{"formula": "BiBa2Sb3O8", "sg": "Cm", "xc": "rev-vdW-DF2", "cell volume per atom [Å^3/atom]": 20.4}
{"formula": "TaCs3O4", "sg": "I-42m", "xc": "DFT-PBEsol", "cell volume per atom [Å^3/atom]": 26.8}
{"formula": "PbTe2", "sg": "Pnnm", "xc": "DFT-r2SCAN", "cell volume per atom [Å^3/atom]": 39.6}
{"formula": "SnIn2AgAuCu", "sg": "Pmm2", "xc": "DFT (LDA)", "cell volume per atom [Å^3/atom]": 20.4}
{"formula": "Zn2HgS2Se", "sg": "P3m1", "xc": "Stillinger-Weber (force field)", "cell volume per atom [Å^3/atom]": 22.6}
{"formula": "TiPt2Cu", "sg": "P4/mmm", "xc": "EAM (force field)", "cell volume per atom [Å^3/atom]": 14.7}
{"formula": "Au2GeBi2", "sg": "P-1", "xc": "DFT-PBEsol", "cell volume per atom [Å^3/atom]": 22.9}
{"formula": "VTiN2", "sg": "P4/mmm", "xc": "DFT-PBEsol", "cell volume per atom [Å^3/atom]": 8.9}
{"formula": "Rh2TaMg", "sg": "P4/mmm", "xc": "DFT-PBEsol", "cell volume per atom [Å^3/atom]": 15.4}
{"formula": "TaW5Mo6", "sg": "Immm", "xc": "EAM (force field)", "cell volume per atom [Å^3/atom]": 16.0}
{"formula": "MnCrV2", "sg": "Fm-3m", "xc": "DFT-r2SCAN", "cell volume per atom [Å^3/atom]": 11.9}
{"formula": "Rh2RuTa", "sg": "Cmcm", "xc": "SOGGA", "cell volume per atom [Å^3/atom]": 14.1}
{"formula": "RhSc3", "sg": "Pnma", "xc": "PET-OMat-S (machine-learned potential)", "cell volume per atom [Å^3/atom]": 21.6}
{"formula": "Cu2Ni3Co2", "sg": "I4mm", "xc": "DFT-PBEsol", "cell volume per atom [Å^3/atom]": 10.6}
{"formula": "AlPtNi", "sg": "Pnma", "xc": "EAM (force field)", "remark": "doubtful: it relaxed to a cell whose proportions differ from the given one's by over 8%", "cell volume per atom [Å^3/atom]": 13.7}
{"formula": "Pt3PdZr3As4", "sg": "Cm", "xc": "DFT-PBEsol", "cell volume per atom [Å^3/atom]": 20.3}
{"formula": "Ta4Se3S3", "sg": "Pm", "xc": "PET-OMat-S (machine-learned potential)", "cell volume per atom [Å^3/atom]": 19.3}
{"formula": "Ag2BaGeSe4", "sg": "I-42m", "xc": "SevenNet-l3i5 (machine-learned potential)", "cell volume per atom [Å^3/atom]": 27.9, "lab value": "Ag2BaGeSe4 (I222): volume 26.44 Å³/atom (diffraction)"}
{"formula": "Sn2GeSi4C3", "sg": "Cm", "xc": "PET-MAD-S 1.6 (machine-learned potential)", "cell volume per atom [Å^3/atom]": 15.5}
{"formula": "Sc3CoRh2Pt6", "sg": "C2/m", "xc": "HISS", "remark": "doubtful", "cell volume per atom [Å^3/atom]": 15.3}
{"formula": "CaAs", "sg": "P-62m", "xc": "DFT-r2SCAN", "cell volume per atom [Å^3/atom]": 26.5, "lab value": "volume 26.39 Å³/atom (diffraction)"}
{"formula": "Zr2Sc2Se5S", "sg": "Pm", "xc": "SevenNet-0 (machine-learned potential)", "cell volume per atom [Å^3/atom]": 24.4}
{"formula": "Ga4RhLaSiGe", "sg": "P4mm", "xc": "BEEF-vdW", "cell volume per atom [Å^3/atom]": 19.3}
{"formula": "Mg2Si", "sg": "P4/nmm", "xc": "DFT-r2SCAN", "cell volume per atom [Å^3/atom]": 19.8, "lab value": "Mg2Si (Fm-3m): volume 21.22 Å³/atom (diffraction)"}